Formula; Symmetry; System; Functional; Remark; Result; experimental value
La2Ag3Cu3Al4; Amm2; +1.6% uniaxial strain along [010]; PBE; -; "DOS within ~0.4 eV of EF 0.459 states/eV per atom; ΔE vs. the undeformed cell 1.482 meV atom⁻¹; uniaxial stress (tension positive) 1.559 GPa"; -
trigonal Nb2W2SSe7; #156; at 4 GPa; GFN1-xTB (tight binding); -; DOS within ~0.4 eV of EF 0.568 states/eV per atom; -
monoclinic ordered Ta0.25Nb0.75S2; #12; at 5 GPa; PBEsol; -; DOS within ~0.4 eV of EF 0.573 states/eV per atom; -
NbMo3S8; P-6m2; -; GFN1-xTB (tight binding); doubtful: it relaxed to a cell whose proportions differ from the given one's by over 8%; DOS within ~0.4 eV of EF 0.227 states/eV per atom; -
orthorhombic TaV2WO8; #35; on the lattice of TaNb2WO8; PBEsol; -; "DOS within ~0.4 eV of EF 0.426 states/eV per atom; spin polarization near the Fermi level 28.54 %"; -
Ti8Si7Ge; P2/m; -; PBE; -; DOS within ~0.4 eV of EF 0.609 states/eV per atom; -
SnTe2; Fd-3m; -1.5% biaxial strain in the (001) plane; LDA; -; "DOS within ~0.4 eV of EF 0.629 states/eV per atom; mean in-plane normal stress in the tension-positive convention -0.769 GPa"; -
eta-MgZn2; -; -; RPBE; doubtful; DOS within ~0.4 eV of EF 0.266 states/eV per atom; -
TaWMo2S8; P-6m2; -; PBE+D3(BJ); doubtful; DOS within ~0.4 eV of EF 0.173 states/eV per atom; -
TaTiN2; P-6; on the lattice of TaVN2; PBE+rVV10L; -; DOS within ~0.4 eV of EF 0.349 states/eV per atom; -
CoNi3Si8; P4/mmm; +2% biaxial strain in the (001) plane, other dimensions held; LDA; -; DOS within ~0.4 eV of EF 0.246 states/eV per atom; -
Ti2Mo2SeTe7; P3m1; -2.4% biaxial strain in the (0001) plane, other dimensions held; LDA; -; "DOS within ~0.4 eV of EF 0.517 states/eV per atom; ΔE vs. the undeformed cell 13.62 meV atom⁻¹; mean in-plane normal stress in the tension-positive convention -3.800 GPa"; -
TiSn2PtS8; P2/m; -; optB88-vdW; -; DOS within ~0.4 eV of EF 0.172 states/eV per atom; -
tetragonal chromium(III) nitride (CrN); #139; -2.4% uniaxial strain along [110]; LAK; -; "DOS within ~0.4 eV of EF 0.063 states/eV per atom; maximum spin magnetic moment on a single atom 2.647 μB"; unstrained CrN (orthorhombic antiferromagnetic, Pnma): ordered moment 2.36 μB (for Cr, neutron diffraction)
monoclinic ZrNbMoN3; #11; -1% uniaxial strain along [001]; PBEsol; -; "DOS within ~0.4 eV of EF 0.209 states/eV per atom; ΔE vs. the undeformed cell 1.648 meV atom⁻¹; uniaxial stress (tension positive) -4.816 GPa"; -
monoclinic Ru2PS2Br; #4; -; r²SCAN+SOC; doubtful: the average over energy may be far from the value at the Fermi level itself, and can even change the other way; DOS within ~0.4 eV of EF 0.167 states/eV per atom; -
monoclinic ordered Hf0.5Zr0.5Si; #14; +3% uniaxial strain along [001]; PBEsol; -; "DOS within ~0.4 eV of EF 0.292 states/eV per atom; ΔE vs. the undeformed cell 10.17 meV atom⁻¹; uniaxial stress (tension positive) 6.291 GPa"; -
orthorhombic ordered Hf0.5Zr0.5N; #43; -; PBEsol; -; "DOS within ~0.4 eV of EF 0.253 states/eV per atom; energy relative to the ordered P-6m2 structure 0.554 meV atom⁻¹"; -
hexagonal NaMg14Nb; #187; +3% biaxial strain in the (11-20) plane; PBE; -; DOS within ~0.4 eV of EF 0.562 states/eV per atom; -
trigonal ordered Hf0.2Ti0.8Se2; #164; -; LDA (VWN); -; DOS within ~0.4 eV of EF 0.314 states/eV per atom; -
orthorhombic MnOTe; #44; +1% biaxial strain in the (001) plane; PBEsol; -; "DOS within ~0.4 eV of EF 0.458 states/eV per atom; maximum spin magnetic moment on a single atom 2.863 μB; ΔE vs. the undeformed cell 0.797 meV atom⁻¹; mean in-plane normal stress in the tension-positive convention 0.749 GPa"; -
Sn7Si5; P3m1; -2% biaxial strain in the (0001) plane; PBE; -; "DOS within ~0.4 eV of EF 0.156 states/eV per atom; mean in-plane normal stress in the tension-positive convention -2.007 GPa"; -
tetragonal Li2SrTa2Te7; #139; -; PBEsol; -; DOS within ~0.4 eV of EF 0.461 states/eV per atom; -
hexagonal cobalt monoaluminide (CoAl); #194; spins alternating (11-20) planes; PBE; -; "DOS within ~0.4 eV of EF 0.983 states/eV per atom; maximum spin magnetic moment on a single atom 0.000 μB"; -
ZrTa2C3; P-3m1; +3.6% biaxial strain in the (0001) plane; r²SCAN; -; "DOS within ~0.4 eV of EF 0.266 states/eV per atom; ΔE vs. the undeformed cell 52.54 meV atom⁻¹; mean in-plane normal stress in the tension-positive convention 19.42 GPa"; -
NbSn2; Fddd; +1% uniaxial strain along [010], other dimensions held; LDA; -; "DOS within ~0.4 eV of EF 0.522 states/eV per atom; ΔE vs. the undeformed cell 1.122 meV atom⁻¹; uniaxial stress (tension positive) 1.834 GPa"; -
cubic palladium diselenide; -; -0.5% biaxial strain in the (111) plane; PBEsol; -; DOS within ~0.4 eV of EF 0.560 states/eV per atom; -
tetragonal Ca5Si3; #140; -; PBEsol; doubtful; DOS within ~0.4 eV of EF 0.427 states/eV per atom; -
trigonal AgCu5Sn6; #164; -; r²SCAN; -; DOS within ~0.4 eV of EF 0.315 states/eV per atom; -
trigonal Ti3Hf3C4Si2; #156; -; r²SCAN; -; DOS within ~0.4 eV of EF 0.274 states/eV per atom; -
Cu3Si4O12; Im-3; -; r²SCAN; -; "DOS within ~0.4 eV of EF 0.239 states/eV per atom; spin polarization near the Fermi level 84.56 %; maximum spin magnetic moment on a single atom 0.240 μB"; -
trigonal HfTi2Mo3N6; #156; -; BLYP; -; DOS within ~0.4 eV of EF 0.537 states/eV per atom; -